DFT results

Calculations on Sn3Ni3Li4Sb2O16 in Cm with r²SCAN+U, with HSE06's ε∞ yield a static permittivity of 10.

Calculations on thulium aluminum garnet (Tm3Al5O12) in Ia-3d with HSE06+D3 yield a static permittivity of 11.

With r²SCANh, we obtain for Li4TeO5 in P-1 a static permittivity of 17.

With DFT-r2SCAN, we obtain for Ga6Sr2O11 in Pnnm a static permittivity of 13.

Calculations on Ga3BN4 in Pmn21 with DFT-r2SCAN yield a static permittivity of 10.

Calculations on calcium zirconate (CaZrO3) in R3c with DFT-r2SCAN yield a static permittivity of 22. In experiments on CaZrO3 (Pnma), the static permittivity is 31 (commercial dielectric ceramic grade, microwave, about 4 GHz).

With r²SCANh, we obtain for NbRbS5 in P2_1/c a static permittivity of 9.

Calculations on potassium periodate (KIO4) in I4_1/a with DFT-HSE06 yield a static permittivity of 6. When it is measured, the static permittivity is 5.09 (scheelite structure, polycrystal, 298 K).

With HSEsol, we obtain for Ga2BiS4 in P4/nnc a static permittivity of 14.

With DFT-HSE06, we obtain for strontium molybdate (SrMoO4) in C2/m a static permittivity of 7. In experiments on SrMoO4 (I41/a), the static permittivity is 9.49 (ceramic, microwave frequency).

With r²SCANh, we obtain for Ti6RaO13 in P-1 a static permittivity of 44.

With r²SCANh, we obtain for ZnCu2SiTe3S in Cm a static permittivity of 11.

Calculations on takedaite (calcium orthoborate) with DFT-r2SCAN yield a static permittivity of 10.

With r²SCAN, with HSE06's ε∞, we obtain for OsYSr2O6 in P2_1/c a static permittivity of 19.

Calculations on vanadium pentoxide (V2O5) in P4/n with DFT-r2SCAN yield a static permittivity of 32. In experiments on V2O5 (Pmmn), the static permittivity is 13.84.

With r²SCANh, we obtain for CsAgN2O6 in C2/m a static permittivity of 7.

Calculations on MgZn2P2 in P-3m1 with DFT-r2SCAN yield a static permittivity of 26.

With DFT-r2SCAN, we obtain for Cu2AgPS4 in Pmn2_1 a static permittivity of 10.

With DFT-r2SCAN, we obtain for cation-ordered orthorhombic zinc titanium nitride a static permittivity of 15.

With r²SCAN+U, with HSE06's ε∞, we obtain for V6Mg2Cu4O21 in P1 a static permittivity of 8.

With r²SCAN0, we obtain for 2H-silver aluminate a static permittivity of 9.

With DFT-r2SCAN, we obtain for wurtsalt ZrZnN2 a static permittivity of 37.

Calculations on La2SeS2 in P-3m1 with DFT-r2SCAN yield a static permittivity of 17.

Calculations on MoZrO5 in Pnma with r²SCANh yield a static permittivity of 22.

With r²SCANh, we obtain for ZnGaAsS in R3m a static permittivity of 10.

Calculations on scheelite-type barium tungstate in I4_1/a with DFT-HSE06 yield a static permittivity of 9. In experiments on it, the static permittivity is 8.4 (powder, microwave permittivity measurement).

Calculations on ordered Sr1.5Ca0.5NCl in Cm with DFT-r2SCAN yield a static permittivity of 14.

With DFT-HSE06, we obtain for Y2MoO6 in C2/c a static permittivity of 17.

Calculations on SnLi4Se4 in Pnma with r²SCAN+rVV10 yield a static permittivity of 10.

Calculations on SnHf3O8 in P2 with DFT-r2SCAN yield a static permittivity of 19. When SnHf3O8 (alloy, Pbcn) is measured, the static permittivity is 13 (dielectric measurement).

With r²SCAN0, we obtain for Cd3BeTe4 in I-42m a static permittivity of 10.

Calculations on Ta2AlO6 in Cmmm with r²SCANh yield a static permittivity of 28.